Simulation summary

Ni3Ag6In2 [C2/m, No. 12] by r2SCAN+rVV10 => density of states within about 0.4 eV of the Fermi level 0.500 states/eV per atom
Sr2AgHgBi2 [P3m1], +0.75% biaxial strain in the (0001) plane by r2SCAN => density of states within about 0.4 eV of the Fermi level 0.230 states/eV per atom, energy relative to the unstrained cell 0.994 meV/atom, mean in-plane stress, positive in tension 0.645 GPa
CaCdCu4O6 [Pmm2] by PBEsol+U => density of states within about 0.4 eV of the Fermi level 0.286 states/eV per atom
V2MoO8 [C2/m, No. 12], external pressure of 6 GPa by PBEsol => density of states within about 0.4 eV of the Fermi level 0.151 states/eV per atom
Ta2V2HfCr7Mo4 [I-42m, No. 121] by SCAN => density of states within about 0.4 eV of the Fermi level 0.751 states/eV per atom
Ta7Pt6 [R-3m, No. 166], -1.5% uniaxial strain parallel to [11-20] by r2SCAN => density of states within about 0.4 eV of the Fermi level 0.647 states/eV per atom, energy relative to the unstrained cell 5.170 meV/atom, uniaxial stress, positive in tension -6.697 GPa
Mn4CoIr7Al4 [P-43m, No. 215] by r2SCAN => density of states within about 0.4 eV of the Fermi level 0.490 states/eV per atom, spin polarisation near the Fermi level 80.16 %, largest spin moment on one atom 3.512 μB
Nb6Cu7 [R-3m, No. 166], cell parameters taken from Nb6Pt7 by PBEsol => density of states within about 0.4 eV of the Fermi level 1.083 states/eV per atom, spin polarisation near the Fermi level -3.08 %, largest spin moment on one atom 0.356 μB
Mn2Co3Si [P63/mmc] by WC => density of states within about 0.4 eV of the Fermi level 1.055 states/eV per atom, spin polarisation near the Fermi level -46.65 %, largest spin moment on one atom 3.357 μB
TaMn2In [P4/mmm, No. 123], spin-unpolarized by PBEsol => density of states within about 0.4 eV of the Fermi level 1.555 states/eV per atom, energy relative to the ferromagnetic start 118.4 meV per Mn atom
Pt3SnSb2 [Cmcm, No. 63] by SOGGA11 => density of states within about 0.4 eV of the Fermi level 0.428 states/eV per atom
Sc3P2Bi [P63/mmc] by r2SCAN (remark: doubtful: the average over energy may be far from the value at the Fermi level itself, and can even change the other way) => density of states within about 0.4 eV of the Fermi level 0.362 states/eV per atom
Cr2FePt9 [P4/mmm, No. 123] by HSE12 => density of states within about 0.4 eV of the Fermi level 0.329 states/eV per atom, spin polarisation near the Fermi level 1.17 %, largest spin moment on one atom 3.888 μB
NpB2C [R-3m, No. 166] by HSE06 => density of states within about 0.4 eV of the Fermi level 0.210 states/eV per atom, spin polarisation near the Fermi level 34.73 %, largest spin moment on one atom 3.109 μB; vs expt.: ordered moment = 1.05 μB (for Np, 4 K, 237Np Mössbauer spectroscopy)
Ba2NiSi3 [P-62m, No. 189] by r2SCAN => density of states within about 0.4 eV of the Fermi level 0.343 states/eV per atom
Sr2YScAg4Zn4 [C2/m], +2.25% shear strain between [001] and [010] by PBEsol => density of states within about 0.4 eV of the Fermi level 0.727 states/eV per atom, energy relative to the unstrained cell 0.580 meV/atom, shear stress 0.420 GPa
Rb2MnFeC6N6 [Fm-3m, No. 225], +1% uniaxial strain parallel to [111] by optB86b-vdW+SOC => density of states within about 0.4 eV of the Fermi level 0.266 states/eV per atom, largest spin moment on one atom 0.872 μB, largest orbital moment on one atom, in size 0.070 μB
CaY2Au2AgIn3 [Cm] by HSE06 => density of states within about 0.4 eV of the Fermi level 0.375 states/eV per atom
Zr3As4 [I-43d, No. 220], -2.4% uniaxial strain parallel to [001] by HSE06 => density of states within about 0.4 eV of the Fermi level 0.143 states/eV per atom
Sr2Mg2SiGe [P2_1/m, No. 11] by OFR2 => density of states within about 0.4 eV of the Fermi level 0.118 states/eV per atom
AlMo [C2/m, No. 12] by r2SCAN => density of states within about 0.4 eV of the Fermi level 0.570 states/eV per atom
MnCoP2 [P4/mmm, No. 123], external pressure of 6 GPa by PBEsol+SOC => density of states within about 0.4 eV of the Fermi level 0.813 states/eV per atom
FePd5Sb [P4/mmm], -2.25% uniaxial strain along [110], other dimensions held by HSEsol => density of states within about 0.4 eV of the Fermi level 0.196 states/eV per atom, largest spin moment on one atom 3.916 μB
Cd3Dy [I4/mmm, No. 139], +2.4% uniaxial strain parallel to [110] by v2-sregTM => density of states within about 0.4 eV of the Fermi level 1.007 states/eV per atom
TiMo3V2N6 [P3m1, No. 156] by AM05 => density of states within about 0.4 eV of the Fermi level 0.459 states/eV per atom
MnRhO4 [P2_1, No. 4] by rVV10 => density of states within about 0.4 eV of the Fermi level 0.500 states/eV per atom, spin polarisation near the Fermi level 42.77 %, largest spin moment on one atom 2.537 μB
Fe9Al2Si [P-3m1, No. 164] by PBEsol => density of states within about 0.4 eV of the Fermi level 0.744 states/eV per atom, spin polarisation near the Fermi level -29.59 %, largest spin moment on one atom 2.273 μB
PdPt3Si4 [Cc, No. 9] by rMS-RPBEl => density of states within about 0.4 eV of the Fermi level 0.248 states/eV per atom
AgCu2O4 [Imma, No. 74], (010)-plane biaxial strain: -1.5% by PBEsol => density of states within about 0.4 eV of the Fermi level 0.464 states/eV per atom, energy relative to the unstrained cell 2.742 meV/atom, mean in-plane stress, positive in tension -2.018 GPa
Sn2CdTe3 [C2/c] by r2SCAN => density of states within about 0.4 eV of the Fermi level 0.142 states/eV per atom
Si6C5Sn [P3m1], at 1 GPa by v2-sregTM => density of states within about 0.4 eV of the Fermi level 0.239 states/eV per atom
PbCd2SnSe4 [Pmmm, No. 47] by r2SCAN-L => density of states within about 0.4 eV of the Fermi level 0.155 states/eV per atom